Formula & Symmetry & Case & Functional & Remark & Result & measured \\
\hline
Bi2OS2 & P4/nmm & Te substituting for S (4-fold site), 12.5% Te & HSE06+D3 & doubtful & calculated largest gap near EF 1.134 eV; calculated energy separation between the highest filled and lowest empty states 1.134 eV & undoped Bi2OS2 (tetragonal layered, CeOBiS2 type, P4/nmm): band gap 0.99 eV (powder, diffuse reflectance) \\
La₃ScO₆ & R3̄, No. 148 & neutral V_Sc center (site 2 of 2), 40 atoms per supercell & r2SCAN+D3(BJ)-ATM & - & total spin magnetic moment of the cell 3 Bohr magnetons; highest spin magnetic moment among all atomic sites 0.160 Bohr magnetons & - \\
Te & P3121 & (0001) surface, 7.9 Å film & PBEsol+D3(BJ) & - & work function 4.73 eV & Te (hexagonal, P3121): work function 4.95 eV \\
Ni₃AgSn₂Bi & Cm, No. 8 & - & GGA-PBEsol & - & E_f -0.06 eV per atom & - \\